Calculated properties

SSeW [Cm], uniaxial strain ∥ [010]: +3% by PBE+D3(BJ) => unit cell dimension a 12.58 angstrom, cell length b 3.316 angstrom, c-axis lattice parameter 5.538 angstrom, ρ 8.576 g/cm3, average nearest-neighbor distance ⟨dNN⟩ 2.446 angstrom, minimum first-shell distance around S 2.396 angstrom
Tm2FeGa6Bi2 [P4/mmm] by PBE => unit cell dimension a 4.375 angstrom, c-axis lattice parameter 12.07 angstrom
Mn3Sn [P63/mmc] by PBEsol => unit cell dimension a 5.367 angstrom, c-axis lattice parameter 4.248 angstrom, ρ 8.884 g/cm3, average nearest-neighbor distance ⟨dNN⟩ 2.494 angstrom, minimum first-shell distance around Mn 2.430 angstrom, maximum distance from Mn to its first-shell neighbors 2.937 angstrom
alpha-tungsten trioxide [P4/nmm], uniaxial strain ∥ [001]: +1.5% by PBEsol => unit cell dimension a 5.324 angstrom, c-axis lattice parameter 3.972 angstrom, ρ 6.839 g/cm3, average nearest-neighbor distance ⟨dNN⟩ 1.833 angstrom, minimum first-shell distance around O 1.765 angstrom, maximum distance from O to its first-shell neighbors 1.900 angstrom; vs measured: unstrained WO3 (P21/c): density = 7.16 g/cm³ (crystalline, approximate); unstrained WO3 (P4/nmm): a = 5.303, c = 3.935 Å (diffraction)
A15 vanadium-gallium by PBEsol => unit cell dimension a 4.740 angstrom, ρ 6.938 g/cm3, average nearest-neighbor distance ⟨dNN⟩ 2.440 angstrom; vs measured: a = 4.817 Å (A15), density = 6.64 g/cm³ (x-ray lattice parameters)
Al2GaP2Sb [P3m1] by LDA => unit cell dimension a 3.990 angstrom, c-axis lattice parameter 9.861 angstrom, ρ 3.754 g/cm3, average nearest-neighbor distance ⟨dNN⟩ 2.395 angstrom
ordered Ge0.2Sn0.8S0.4Te0.6 [I4mm], at a pressure of 1.5 GPa by r2SCAN => unit cell dimension a 4.287 angstrom, c-axis lattice parameter 30.43 angstrom, ρ 5.906 g/cm3, average nearest-neighbor distance ⟨dNN⟩ 2.805 angstrom, minimum first-shell distance around Te 2.954 angstrom, maximum distance from Te to its first-shell neighbors 3.568 angstrom
HfMoN2 [P-6m2] by PBEsol => unit cell dimension a 2.979 angstrom, c-axis lattice parameter 5.510 angstrom, ρ 11.86 g/cm3, average nearest-neighbor distance ⟨dNN⟩ 2.180 angstrom, minimum first-shell distance around Hf 2.252 angstrom, maximum distance from Hf to its first-shell neighbors 2.252 angstrom
C6CoEu3Mn [P6_3/m] by PBE+U => unit cell dimension a 8.249 angstrom, c-axis lattice parameter 5.272 angstrom
CoNi3Si8 [Cmmm] by PBEsol => unit cell dimension a 7.579 angstrom, cell length b 10.67 angstrom, c-axis lattice parameter 3.795 angstrom, ρ 4.974 g/cm3, average nearest-neighbor distance ⟨dNN⟩ 2.301 angstrom, minimum first-shell distance around Co 2.288 angstrom
Al2Mo3Nb3 [Pmm2], uniaxial strain ∥ [100]: +1.6% by r2SCAN => unit cell dimension a 5.140 angstrom, cell length b 5.050 angstrom, c-axis lattice parameter 5.035 angstrom, ρ 7.884 g/cm3, average nearest-neighbor distance ⟨dNN⟩ 2.590 angstrom, minimum first-shell distance around Al 2.806 angstrom
CPH6F, isolated sheet by r2SCAN => unit cell dimension a 5.250 angstrom, separation of the outermost nuclei along the surface normal 2.543 angstrom
NaCl-type barium selenide, at a pressure of 0.5 GPa by PBEsol => unit cell dimension a 6.524 angstrom, ρ 5.175 g/cm3, average nearest-neighbor distance ⟨dNN⟩ 3.262 angstrom, minimum first-shell distance around Se 3.262 angstrom, maximum distance from Se to its first-shell neighbors 3.262 angstrom, volume strain εV -1.191 %; vs measured: BaSe (B1, Fm-3m) at ambient pressure: density = 5.02 g/cm³; BaSe (rocksalt, Fm-3m) at ambient pressure: a = 6.616 Å
HfN3NbZr [P3m1], +1.6% biaxial strain parallel to (0001) by r2SCAN => unit cell dimension a 3.243 angstrom, c-axis lattice parameter 7.658 angstrom, ρ 9.633 g/cm3, average nearest-neighbor distance ⟨dNN⟩ 2.240 angstrom, minimum first-shell distance around Hf 2.220 angstrom, maximum distance from Hf to its first-shell neighbors 2.269 angstrom
ordered PbS0.5Se0.5 [Amm2] by rev-vdW-DF2 => unit cell dimension a 4.389 angstrom, cell length b 4.215 angstrom, c-axis lattice parameter 11.84 angstrom, ρ 7.969 g/cm3, average nearest-neighbor distance ⟨dNN⟩ 2.779 angstrom, d_min(Pb–any atom) 2.711 angstrom
ordered BiSbSe1.5Te1.5 [R3m], uniaxial strain ∥ [1-100]: +1% by PBE+D3(BJ) => unit cell dimension a 4.235 angstrom, c-axis lattice parameter 58.03 angstrom, ρ 7.123 g/cm3, average nearest-neighbor distance ⟨dNN⟩ 2.983 angstrom, minimum first-shell distance around Sb 2.981 angstrom, maximum distance from Sb to its first-shell neighbors 3.026 angstrom